Crystal	Space group	System	Functional	Average volume per atom [A^3/atom]	measured
rhombohedral ordered In0.5Al0.5BP2	R3m, #160	-	PET-MAD-S 1.6 (machine-learned potential)	17.0	-
cubic perovskite SrNbO3	Pm-3m, #221	biaxial ε∥ = -0.75%, (110) plane	PBE	13.3	unstrained SrNbO3 (Pnma): volume 13.07 Å³/atom (diffraction)
orthorhombic ordered Ga0.4Al0.6P0.4As0.6	Imm2, #44	-	revTPSS	21.9	-
trigonal rubidium hexafluorogermanate	-	-	PET-MAD-S 1.6 (machine-learned potential)	15.5	volume 15.61 Å³/atom (diffraction)
L10 NiFe	-	-	EAM (force field)	10.3	volume 11.49 Å³/atom (diffraction)
PdCoO2 delafossite	-	biaxial ε∥ = +2%, (0001) plane	PET-OMAD-S (machine-learned potential)	10.4	-
monoclinic ordered W0.75Mo0.25Si2	P2/m, #10	biaxial ε∥ = +1.5%, (010) plane	PBEsol	13.7	-
Hf3TiSe8	C2/m	-	optB88-vdW	24.7	-
tetragonal Rb2PbCdCl6	P4/mmm, #123	-	PBEsol	31.6	-
monoclinic SnZnSeTe	Pm, #6	biaxial ε∥ = -1%, (001) plane	r2SCAN	30.0	-
rhombohedral PbB2SnO6	R-3, #148	-	SevenNet-0 (machine-learned potential)	12.5	-
hexagonal molybdenum phosphide	P6_3/mmc, #194	biaxial ε∥ = +2%, (0001) plane	rev-vdW-DF2	14.8	unstrained MoP (P-6m2): volume 14.35 Å³/atom (diffraction)
chalcopyrite copper indium telluride	-	-	SevenNet-l3i5 (machine-learned potential)	31.2	volume 29.33 Å³/atom (diffraction)
B20 manganese monosilicide	P2_13, #198	-	PBEsol	11.2	volume 11.82 Å³/atom (diffraction)
trigonal SnGeSi	P3m1, #156	uniaxial [11-20] strain of -1%	PET-OMAD-S (machine-learned potential)	25.3	-
TaVO5	C2/m	-1% biaxial strain in the (001) plane	PET-OMat-S (machine-learned potential)	16.8	unstrained TaVO5 (Pnma): volume 16.19 Å³/atom (diffraction)
tetragonal LuAgS2	I4_1/amd, #141	-	r2SCAN	21.1	-
tetragonal Sr2SnRuO6	I4/m, #87	-	r2SCAN	12.9	-
tetragonal LaYAl2O6	I-42m, #121	uniaxial [100] strain of +0.8%	PBEsol	10.5	-
trigonal lutetium trifluoride	P-3m1, #164	-	PBEsol	13.8	-
monoclinic Hf2ZrSnS8	P2/m, #10	biaxial ε∥ = +3.6%, (001) plane	MACE-MPA-0+D3(BJ) (machine-learned potential)	23.0	-
GaInAl2N4	P4/mmm	-	PET-MAD-S 1.6 (machine-learned potential)	9.8	-
hexagonal NbWMo2Se8	P-6m2, #187	-	r²SCAN+rVV10	21.1	-
willemite-II Si3N4	I-43d	-	PBE	9.8	Si3N4 (P63/m): volume 10.42 Å³/atom (diffraction)